Calculated properties

Crystal  Space group  Method  Volume [Å³ per atom]  experiment
zinc-blende InSb  F-43m  MS2  35.0  volume 33.85 Å³/atom (diffraction)